[r²SCAN] rhombohedral aluminum germanide Al6Ge5 in R-3c, no. 167, T = 300 K: lattice thermal conductivity κ_L = 6.5 W/m-K, k_L (no isotope scattering) = 6.6 W/m-K, lattice thermal conductivity including grain-boundary scattering (100 nm grains) = 2.8 W/m-K, phonon thermal diffusivity D_ph = 3.4 mm²/s, volumetric heat capacity at constant volume = 1.88 MJ/(m³ K), mode-heat-capacity-weighted average anharmonic linewidth as a percentage of frequency = 1.9
[r²SCAN] monoclinic Be2Si2As3P in C2, no. 5, T = 300 K: lattice thermal conductivity κ_L = 91 W/m-K, k_L (no isotope scattering) = 92 W/m-K, lattice thermal conductivity including grain-boundary scattering (100 nm grains) = 20 W/m-K, phonon thermal diffusivity D_ph = 50 mm²/s, volumetric heat capacity at constant volume = 1.81 MJ/(m³ K), mode-heat-capacity-weighted average anharmonic linewidth as a percentage of frequency = 0.28
[r²SCAN+rVV10] trigonal barium strontium antimonide BaSr2Sb2 in P-3m1, no. 164, T = 300 K: lattice thermal conductivity (κ_l) along [100] = 1.7 W/m-K, κ_lat (b axis) = 1.7 W/m-K, κ_L,c = 2.1 W/m-K
[r²SCAN+U] delafossite CoPdO2 in R-3m, at 600 K (remark: metallic, and in good metals electrons carry most of the heat; by r2SCAN, their part is 140 W/(m K) at 300 K; the lattice part leaves out scattering by electrons, so may be too high): lattice thermal conductivity κ_L = 50 W/m-K, k_L (no isotope scattering) = 52 W/m-K, lattice thermal conductivity including grain-boundary scattering (100 nm grains) = 28 W/m-K, phonon thermal diffusivity D_ph = 14 mm²/s, volumetric heat capacity at constant volume = 3.64 MJ/(m³ K), mode-heat-capacity-weighted average anharmonic linewidth as a percentage of frequency = 0.58
[r²SCAN+U] trigonal Ba2NiFe10Sn2O22 in P-3m1, no. 164, T = 600 K: lattice thermal conductivity (κ_l) along [100] = 2.9 W/m-K, κ_lat (b axis) = 2.9 W/m-K, κ_L,c = 1.7 W/m-K
[r²SCAN] rhombohedral calcium lanthanum zirconium oxide CaLa2ZrO6 in R3, no. 146, T = 600 K: lattice thermal conductivity (κ_l) along [100] = 2.6 W/m-K, κ_lat (b axis) = 2.6 W/m-K, κ_L,c = 2.2 W/m-K
[r²SCAN] hexagonal SrZnOSe in P63mc, no. 186, T = 300 K: lattice thermal conductivity (κ_l) along [100] = 5.7 W/m-K, κ_lat (b axis) = 5.7 W/m-K, κ_L,c = 3.2 W/m-K
[r²SCAN] monoclinic K2Cu3P4O12F4 in P21/c, no. 14, T = 300 K: lattice thermal conductivity (κ_l) along [100] = 0.87 W/m-K, κ_lat (b axis) = 1.1 W/m-K, κ_L,c = 0.60 W/m-K
[r²SCAN] tetragonal Mg2SnSiN4 in I-42m, no. 121, T = 600 K: lattice thermal conductivity κ_L = 21 W/m-K, k_L (no isotope scattering) = 23 W/m-K, lattice thermal conductivity including grain-boundary scattering (100 nm grains) = 12 W/m-K, phonon thermal diffusivity D_ph = 7.0 mm²/s, volumetric heat capacity at constant volume = 3.05 MJ/(m³ K), mode-heat-capacity-weighted average anharmonic linewidth as a percentage of frequency = 0.86
[r²SCAN+rVV10] rhombohedral tin sulfide SnS2 in R-3m, no. 166, T = 300 K: lattice thermal conductivity κ_L = 10 W/m-K, k_L (no isotope scattering) = 11 W/m-K, lattice thermal conductivity including grain-boundary scattering (100 nm grains) = 6.4 W/m-K, phonon thermal diffusivity D_ph = 6.4 mm²/s, volumetric heat capacity at constant volume = 1.62 MJ/(m³ K), mode-heat-capacity-weighted average anharmonic linewidth as a percentage of frequency = 1.9 [observed: SnS2 (P-3m1): thermal conductivity = 3.45 W/(m K) (nanostructure, 16 nm, in the basal plane, 295 K, microfabricated thermoelectric measurement platform)]
[r²SCAN] orthorhombic Al5P3S3 in Pmm2, no. 25, T = 300 K: lattice thermal conductivity κ_L = 26 W/m-K, k_L (no isotope scattering) = 27 W/m-K, lattice thermal conductivity including grain-boundary scattering (100 nm grains) = 12 W/m-K, phonon thermal diffusivity D_ph = 16 mm²/s, volumetric heat capacity at constant volume = 1.61 MJ/(m³ K), mode-heat-capacity-weighted average anharmonic linewidth as a percentage of frequency = 0.53
[r²SCAN+U] Cu2NiMn3O8 in R-3m, at 600 K: lattice thermal conductivity κ_L = 2.8 W/m-K, k_L (no isotope scattering) = 2.8 W/m-K, lattice thermal conductivity including grain-boundary scattering (100 nm grains) = 2.4 W/m-K, phonon thermal diffusivity D_ph = 0.74 mm²/s, volumetric heat capacity at constant volume = 3.80 MJ/(m³ K), mode-heat-capacity-weighted average anharmonic linewidth as a percentage of frequency = 6.1
[r²SCAN] Na4NpO5 in I4/m, at 300 K: lattice thermal conductivity (κ_l) along [100] = 5.2 W/m-K, κ_lat (b axis) = 5.2 W/m-K, κ_L,c = 8.1 W/m-K
[r²SCAN+U] orthorhombic erbium manganese oxide ErMn2O5 in Pbam, no. 55, T = 600 K: lattice thermal conductivity (κ_l) along [100] = 3.4 W/m-K, κ_lat (b axis) = 4.6 W/m-K, κ_L,c = 5.2 W/m-K
[r²SCAN+rVV10] MgGa2Se2S2 in R-3m, at 600 K: lattice thermal conductivity κ_L = 6.1 W/m-K, k_L (no isotope scattering) = 6.2 W/m-K, lattice thermal conductivity including grain-boundary scattering (100 nm grains) = 4.2 W/m-K, phonon thermal diffusivity D_ph = 3.4 mm²/s, volumetric heat capacity at constant volume = 1.80 MJ/(m³ K), mode-heat-capacity-weighted average anharmonic linewidth as a percentage of frequency = 2.9
[r²SCAN] La3Si2O8Cl in C2/c, at 600 K: lattice thermal conductivity κ_L = 1.1 W/m-K, k_L (no isotope scattering) = 1.1 W/m-K, lattice thermal conductivity including grain-boundary scattering (100 nm grains) = 1.0 W/m-K, phonon thermal diffusivity D_ph = 0.43 mm²/s, volumetric heat capacity at constant volume = 2.53 MJ/(m³ K), mode-heat-capacity-weighted average anharmonic linewidth as a percentage of frequency = 7.6
[r²SCAN] tetragonal AgCuCdSiSe4 in I-4, no. 82, T = 300 K: lattice thermal conductivity κ_L = 1.1 W/m-K, k_L (no isotope scattering) = 1.1 W/m-K, lattice thermal conductivity including grain-boundary scattering (100 nm grains) = 0.76 W/m-K, phonon thermal diffusivity D_ph = 0.70 mm²/s, volumetric heat capacity at constant volume = 1.62 MJ/(m³ K), mode-heat-capacity-weighted average anharmonic linewidth as a percentage of frequency = 4.3
[r²SCAN] orthorhombic lanthanum yttrium tantalum oxide LaY2TaO7 in Cmcm, no. 63, T = 600 K: lattice thermal conductivity (κ_l) along [100] = 2.2 W/m-K, κ_lat (b axis) = 2.0 W/m-K, κ_L,c = 2.9 W/m-K
[r²SCAN] monoclinic SrGa2Si2O8 in P21/c, no. 14, T = 300 K: lattice thermal conductivity κ_L = 3.0 W/m-K, k_L (no isotope scattering) = 3.0 W/m-K, lattice thermal conductivity including grain-boundary scattering (100 nm grains) = 2.1 W/m-K, phonon thermal diffusivity D_ph = 1.5 mm²/s, volumetric heat capacity at constant volume = 2.04 MJ/(m³ K), mode-heat-capacity-weighted average anharmonic linewidth as a percentage of frequency = 1.6
[r²SCAN+rVV10] rhombohedral ordered Hg0.2Cd0.8S in R3m, no. 160, T = 300 K: lattice thermal conductivity κ_L = 1.9 W/m-K, k_L (no isotope scattering) = 1.9 W/m-K, lattice thermal conductivity including grain-boundary scattering (100 nm grains) = 1.6 W/m-K, phonon thermal diffusivity D_ph = 1.2 mm²/s, volumetric heat capacity at constant volume = 1.53 MJ/(m³ K), mode-heat-capacity-weighted average anharmonic linewidth as a percentage of frequency = 3.5
[r²SCAN] LiHo3Ge2O8F2 in C2/c, at 300 K: lattice thermal conductivity κ_L = 2.7 W/m-K, k_L (no isotope scattering) = 2.7 W/m-K, lattice thermal conductivity including grain-boundary scattering (100 nm grains) = 2.0 W/m-K, phonon thermal diffusivity D_ph = 1.0 mm²/s, volumetric heat capacity at constant volume = 2.65 MJ/(m³ K), mode-heat-capacity-weighted average anharmonic linewidth as a percentage of frequency = 2.8
[r²SCAN] BaCuScSe3 in Cmcm, at 300 K: lattice thermal conductivity κ_L = 2.3 W/m-K, k_L (no isotope scattering) = 2.3 W/m-K, lattice thermal conductivity including grain-boundary scattering (100 nm grains) = 1.8 W/m-K, phonon thermal diffusivity D_ph = 1.4 mm²/s, volumetric heat capacity at constant volume = 1.65 MJ/(m³ K), mode-heat-capacity-weighted average anharmonic linewidth as a percentage of frequency = 2.5
[r²SCAN+U] triclinic CaCrP2O7 in P-1, no. 2, T = 600 K: lattice thermal conductivity κ_L = 2.1 W/m-K, k_L (no isotope scattering) = 2.1 W/m-K, lattice thermal conductivity including grain-boundary scattering (100 nm grains) = 1.9 W/m-K, phonon thermal diffusivity D_ph = 0.71 mm²/s, volumetric heat capacity at constant volume = 2.96 MJ/(m³ K), mode-heat-capacity-weighted average anharmonic linewidth as a percentage of frequency = 4.5
[r²SCAN] CuAl2-type FeSn2, T = 600 K (remark: metallic, and in good metals electrons carry most of the heat; by PBEsol, their part is 21 W/(m K) at 300 K; the lattice part leaves out scattering by electrons, so may be too high): lattice thermal conductivity (κ_l) along [100] = 2.3 W/m-K, κ_lat (b axis) = 2.3 W/m-K, κ_L,c = 2.9 W/m-K